Within PBEsol, ZrNi2Si2 (Fmmm) is found to have a cell volume per atom of 13 Å³ per atom. Experiment gives ZrNi2Si2 (I4/mmm) a volume of 13.61 Å³/atom (diffraction). Ca$_{3}$AlO$_{4}$F (I4/mcm) was studied in PBEsol, where its cell volume per atom equals 12 Å³ per atom. CsBaCl3 (P4/mbm) was studied in r2SCAN, where its cell volume per atom equals 40 Å³ per atom. OsSbS (P2$_{1}$/c) was studied in PBEsol, where its cell volume per atom equals 18 Å³ per atom. Zr$_{3}$N$_{2}$ (R$\bar{3}$m) was studied in r2SCAN, where its cell volume per atom equals 15 Å³ per atom. NaAg$_{2}$BiBr$_{6}$ (R3) was studied in PET-OMat-S (machine-learned potential), where its cell volume per atom equals 31 Å³ per atom. Zr$_{8}$Co$_{2}$FeNi (P422) was studied in PBEsol, where its cell volume per atom equals 18 Å³ per atom. MoSSe (Cm) was studied in r2SCAN+rVV10, where its cell volume per atom equals 19 Å³ per atom. rock-salt yttrium monophosphide (Fm$\bar{3}$m) was studied in PBEsol, where its cell volume per atom equals 22 Å³ per atom. In experiments on it, the volume is 22.69 Å³/atom (diffraction). Cd$_{2}$HgSSe$_{2}$ (P1) was studied in MACE-MPA-0 (machine-learned potential), where its cell volume per atom equals 29 Å³ per atom. Within PET-OMAD-S (machine-learned potential), Mg4STe3 (Cm) (-1% biaxial strain in the (001) plane) is found to have a cell volume per atom of 30 Å³ per atom. KInH$_{2}$F$_{4}$ (I422) was studied in mBEEF, where its cell volume per atom equals 15 Å³ per atom. Within r2SCAN, CoIn$_{2}$ (I4/mcm) (remark: doubtful) is found to have a cell volume per atom of 19 Å³ per atom. In experiments on CoIn2 (Fddd), the volume is 18.46 Å³/atom (diffraction). Within SevenNet-0 (machine-learned potential), BaAg$_{2}$S$_{2}$ (I4/mmm) is found to have a cell volume per atom of 23 Å³ per atom. Measurements on BaAg2S2 (P-3m1) find a volume of 23.97 Å³/atom (diffraction). InGa$_{5}$Se$_{5}$S (Cm) (P = 4 GPa) was studied in PET-OMAD-S+D3(BJ) (machine-learned potential), where its cell volume per atom equals 21 Å³ per atom. Within HSEsol, Ta$_{4}$Cu$_{3}$ (P6/mmm) is found to have a cell volume per atom of 15 Å³ per atom. Within PET-OMAD-S (machine-learned potential), Ga$_{3}$Al$_{2}$BAs$_{6}$ (P3m1) is found to have a cell volume per atom of 21 Å³ per atom. Within r2SCAN, Zn$_{6}$S$_{5}$Se (Pmm2) is found to have a cell volume per atom of 20 Å³ per atom. Mg2YPd2 (I4/mmm) was studied in r2SCAN, where its cell volume per atom equals 20 Å³ per atom. Within HSE12s+SOC, Zr$_{2}$Pt$_{3}$Al (R$\bar{3}$m) is found to have a cell volume per atom of 17 Å³ per atom. Hf$_{2}$TaWC$_{4}$ (Cmmm) was studied in PBEsol, where its cell volume per atom equals 11 Å³ per atom. CuHg$_{2}$GaTe$_{3}$S (Cm) (+1.2% equibiaxial strain in (001)) was studied in PBEsol, where its cell volume per atom equals 28 Å³ per atom. Within MS0, Hf$_{2}$Ge (I4/mcm) (under uniaxial strain of +4.5% in the [100] direction) is found to have a cell volume per atom of 19 Å³ per atom. LaTiO (P4/nmm) was studied in HSE06, where its cell volume per atom equals 18 Å³ per atom. trigonal silver fulminate (AgNCO) (P = 4 GPa) was studied in PBE0, where its cell volume per atom equals 15 Å³ per atom. Measurements on AgNCO (R-3) at ambient pressure find a volume of 16.27 Å³/atom (diffraction). Within PET-OMat-S (machine-learned potential), BaMg2P2 (Fddd) is found to have a cell volume per atom of 26 Å³ per atom. Co$_{2}$Ni$_{2}$GaHg$_{3}$ (Fmmm) was studied in r2SCAN, where its cell volume per atom equals 15 Å³ per atom. Within MS-B86bl, Ta$_{3}$Nb$_{4}$ (I4/mmm) (-0.8% equibiaxial strain in (001)) is found to have a cell volume per atom of 18 Å³ per atom. ordered In$_{3}$Se$_{1.5}$S$_{0.5}$ (Pm) was studied in N12, where its cell volume per atom equals 26 Å³ per atom. Ga$_{3}$Al$_{2}$N$_{4}$P (R3m) was studied in PET-OMAD-S (machine-learned potential), where its cell volume per atom equals 12 Å³ per atom. Within r2SCAN, zinc silicon nitride (ZnSiN$_{2}$) (I$\bar{4}$2d) is found to have a cell volume per atom of 10 Å³ per atom. BiSb$_{3}$ (R$\bar{3}$m) was studied in HSE06, where its cell volume per atom equals 33 Å³ per atom.